First-principles data

formula; space group; system; method; remark; result; expt.
NaCuH2S2; Pccm, #49; -1% biaxial strain parallel to (010); DFT (r2SCAN); -; volume 16.1 Å³ per atom; -
MnFe2Co4Ni5; Pmmm; at 4 GPa; DFT-PBEsol; -; volume 10.4 Å³ per atom; -
VSn2; P6_422, #181; ε_[0001] = +1.2%, uniaxial; DFT-PBEsol; -; volume 19.2 Å³ per atom; unstrained VSn2 (Fddd): volume = 20.24 Å³/atom (diffraction)
BaPbZr2O6; P4/mmm, #123; -; DFT-PBEsol; doubtful: it includes the strain energy of another functional's geometry; enthalpy of formation -2.92 eV/atom; -
KFe2Sb2; I4/mmm, #139; -; WC; doubtful; near-Fermi-level density of states (DOS, window half-width ≈ 0.2 eV) 0.415 states/eV per atom; -
MnPtP; F-43m; -; PET-OMat-S (machine-learned potential); -; min. optical phonon freq. at Γ (imag. as negative) 198.7 cm⁻¹; -
Pb2FeNbO6; P4/mmm, #123; (100)-plane biaxial strain: +1.5%, cell clamped out of plane; DFT-PBEsol; -; "mean nearest-neighbour distance 2.116 Å; minimum first-shell distance around O 1.977 Å; longest O bond length in the first coordination shell 2.034 Å"; -
Ge5Si6C5; Cm, #8; -; DFT (LDA); -; "a 14.96 Å; length of lattice vector b 3.357 Å; cell length c 11.34 Å; density 4.363 g/cm³; mean nearest-neighbour distance 1.964 Å; β angle of the conventional unit cell 127.8 deg"; -
YAl3O6; C2/m; -1.2% biaxial strain in the (001) plane; DFT-PBE; -; volume 11.5 Å³ per atom; -
TlScF4; P4/mmm, #123; ε_[001] = +3%, uniaxial; DFT-PBEsol; -; volume 18.1 Å³ per atom; -
TaSi2C3; P3m1; -; DFT-PBEsol; -; near-Fermi-level density of states (DOS, window half-width ≈ 0.4 eV) 0.212 states/eV per atom; -
Hf3S5Se; P3m1, #156; -; PBE+D3(BJ); -; "reciprocal of the direction-averaged inverse hole effective mass 0.301 m_0; G_VRH 27.88 GPa; Young's modulus E in the Hill approximation 67.43 GPa; elastic tensor component C11 139.6 GPa; elastic tensor component C12 25.68 GPa"; -
CSiO4; Cmmm, #65; -; SevenNet-l3i5 (machine-learned potential); without LO-TO splitting; highest-frequency Γ mode without LO–TO splitting 1782 cm⁻¹; -
ordered Sc0.75Ga0.25N; Pm, #6; -; hybrid DFT (HSE06); -; calculated band-gap energy 2.28 eV; -
Fe2CoNi; P4/mmm; -; DFT-PBEsol; -; net magnetic moment μ 1.78 μB/atom; -
KLaTi2O6; Amm2, #38; under +3.38% shear between [100] and [001]; DFT-PBE; -; conduction-band effective mass 1.02 m_0; -
KYHf2O6; P4/mmm, #123; -; DFT (r2SCAN); -; enthalpy of formation -3.53 eV/atom; -
ordered HgSe0.5Te0.5; R3m, #160; -; HSEsol; -; calculated band-gap energy 0.00 eV; -
Al2CS; R3m; -2% biaxial strain in the (0001) plane; DFT-PBE; -; static dielectric constant 11.1; -
B2CS; R3m, #160; -; HSE06@PBE; -; calculated smallest valence-to-conduction band gap at the same k-point 4.050 eV; -
GeTa2C2Sn; P3m1, #156; -; PET-MAD-S 1.6 (machine-learned potential); -; "G_VRH 39.74 GPa; Young's modulus E in the Hill approximation 109.0 GPa; elastic tensor component C11 181.9 GPa; elastic tensor component C12 98.48 GPa; elastic tensor component C13 126.8 GPa; elastic tensor component C33 223.8 GPa"; -
LiW3S6; P-3m1, #164; -; PBE+D3(BJ); -; near-Fermi-level density of states (DOS, window half-width ≈ 0.2 eV) 0.483 states/eV per atom; -
Ti2W2Co5Ni; P4/mmm, #123; -; DFT-PBE; -; enthalpy of formation -0.07 eV/atom; -
CuZn2ScSe4; I-42m, #121; (001)-plane biaxial strain: -3%, cell clamped out of plane; DFT-PBE; -; E_strained − E_unstrained 19.42 meV/atom; -